Formula & Symmetry & Case & Functional & Remark & Result & experiment \\
\hline
Ba4AlSn3 & Pmm2 & under biaxial strain of +2.4% in the (001) plane & PBE & - & average volume per atom 41.0 Å³ per atom & - \\
SrCoNO2 & P4/mmm & - & LDA & - & net magnetic moment μ 0.07 μB/atom & - \\
WMoO6 & P4/nmm & under biaxial strain of -0.5% in the (110) plane & PBEsol & without LO-TO splitting & highest optical phonon frequency at Γ 1053 cm⁻¹ & - \\
CdZn5S6 & P3m1 & under biaxial strain of +1.5% in the (0001) plane & MACE-MPA-0 (machine-learned potential) & - & strain energy per atom 3.709 meV/atom; average in-plane stress (tensile positive) 1.823 GPa & - \\
Ga2Se2Te & - & sheet, on the lattice of Sb2Se2Te & r2SCAN & - & electronic density of states near the Fermi level (within about 0.2 eV) 0.588 states/eV per atom & - \\
BiVN2F2 & Cmmm & - & HSE06 & - & calculated E_g 0.00 eV & - \\
TiGeSi2N4O2 & P1 & - & PBE & doubtful & m_h* (harmonic average over directions) 2.812 m0 & - \\
NbN & P6_3mc & - & PBE & - & unit-cell edge length a 3.187 Å; lattice constant c 6.010 Å; calculated density 6.718 g/cm³; avg. NN distance r_NN 1.982 Å & NbN (phase not stated): density = 8470 kg/m³ \\
BiSb3SeTe5 & R3m & (0001) biaxial strain, ε_∥ = +2%, ε_⊥ = 0 & PBE+D3(BJ) & - & avg. NN distance r_NN 3.051 Å; distance from tellurium to the closest atom in its first coordination shell 3.023 Å; maximum first-shell Te–neighbour separation r_max 3.253 Å & - \\
TaNbCN & P-6 & +1.5% biaxial strain in the (11-20) plane & r2SCAN & - & electronic density of states near the Fermi level (within about 0.4 eV) 0.326 states/eV per atom & - \\
CsCoCl3 & P63/mmc & - & PBE & - & formation enthalpy -1.22 eV per atom & - \\
TiCoGe & P-62m & under biaxial strain of -1.5% in the (0001) plane & MACE-MPA-0 (machine-learned potential) & - & average volume per atom 13.6 Å³ per atom & - \\
NbMoS3Se & - & atomically thin sheet, under an in-plane biaxial strain of -0.5% & PBEsol & - & electronic density of states near the Fermi level (within about 0.2 eV) 0.596 states/eV per atom; strain energy per atom 0.853 meV/atom; mean in-plane 2D stress (positive = tensile) -0.738 N/m & - \\
Ga2S3 & R-3c & - & PBE & - & unit-cell edge length a 6.209 Å; lattice constant c 16.82 Å; calculated density 4.182 g/cm³; avg. NN distance r_NN 2.414 Å; distance from gallium to the closest atom in its first coordination shell 2.414 Å; maximum first-shell Ga–neighbour separation r_max 2.567 Å & Ga2S3 (Cc): density = 3.65 g/cm³ (298 K) \\
MnBr2 & C2/m & under biaxial strain of +0.8% in the (001) plane & LDA+U & - & largest local magnetic moment (spin contribution) 4.564 μB & unstrained MnBr2 (CdI2 type, P-3m1): ordered moment = 5 μB (for Mn) \\
hexagonal Sb2Te & P-3m1 & +1% biaxial strain in the (0001) plane & PBE+D3(BJ) & - & lattice strain perpendicular to the (0001) planes -1.067 % & - \\
Föppl-structure LiO & - & uniaxial [11-20] strain of +1% & HSE06@PBE & - & calculated direct gap E_g,dir 4.438 eV & unstrained LiO (P63/mmc): optical gap = 3.0 eV (powder, 295 K, UV/Vis diffuse reflectance) \\
LuTaS2 & R-3m & - & PBE & doubtful & formation enthalpy -0.98 eV per atom & - \\
Mg6CoNi2 & P2 & under biaxial strain of +1% in the (001) plane & EAM (force field) & doubtful: it relaxed to a cell whose proportions differ from the given one's by over 8% & average volume per atom 19.3 Å³ per atom & - \\
InB2N3 & Cmc2_1 & under biaxial strain of +0.75% in the (100) plane & PBEsol & - & frequency of the lowest Γ-point optical mode (negative values denote imaginary frequencies) 86.70 cm⁻¹ & - \\
Ti2NbCo8Cu & Pmm2 & (001) biaxial strain, ε_∥ = +2%, ε_⊥ = 0 & LDA & - & electronic density of states near the Fermi level (within about 0.4 eV) 1.442 states/eV per atom & - \\
VFeO3 & R3 & - & revPBE & - & formation enthalpy -1.73 eV per atom & - \\
FeCoPtNi & Pmmm & uniaxial [010] strain of +1.5% & PBEsol & - & average volume per atom 12.0 Å³ per atom & - \\
β-Si3N4 & P6_3/m & uniaxial [11-20] strain of +2.4% & PET-OMat-S (machine-learned potential) & - & average volume per atom 10.7 Å³ per atom & unstrained Si3N4 (P63/m): volume = 10.39 Å³/atom (150 K, diffraction) \\
cubic perovskite MgTiO3 & - & - & PBEsol & - & VRH Poisson's ratio 0.295; isotropic aggregate V_P 9.325 km s⁻¹; isotropic aggregate V_S 5.024 km s⁻¹; Θ_D (elastic) 751.0 K & MgTiO3 (R-3): Debye temperature = 687 K (from elastic constants, from the density and sound velocities measured by Liebermann); MgTiO3 (ilmenite structure, R-3): longitudinal speed of sound = 8.38 km/s (polycrystal), transverse speed of sound = 4.49 km/s (polycrystal) \\
BSb & P-6m2 & - & LDA & - & average volume per atom 21.7 Å³ per atom & - \\
NbVC2 & P4/mmm & - & PBEsol & - & formation enthalpy -0.50 eV per atom & - \\
NaTl-type LiCd & Fd-3m & - & r2SCAN & without LO-TO splitting & highest optical phonon frequency at Γ 330 cm⁻¹ & - \\
Li2BiNbO6 & R-3 & - & PBE & - & Θ_D (elastic) 518.7 K & - \\
η-AuSn4 & Ccce & - & LDA & - & formation enthalpy -0.09 eV per atom & AuSn4 (η, PtSn4 type, Aea2): formation enthalpy = -39.5 kJ/mol \\
Bi4S3Te3 & - & atomically thin sheet, uniaxial strain of +3% in the sheet plane, transverse to the shortest primitive vector, no Poisson relaxation & PBEsol & doubtful & E_vac − E_VBM 5.38 eV & - \\
Fe2CoNi & P4/mmm & - & PET-OMat-S (machine-learned potential) & - & formation enthalpy 0.01 eV per atom & - \\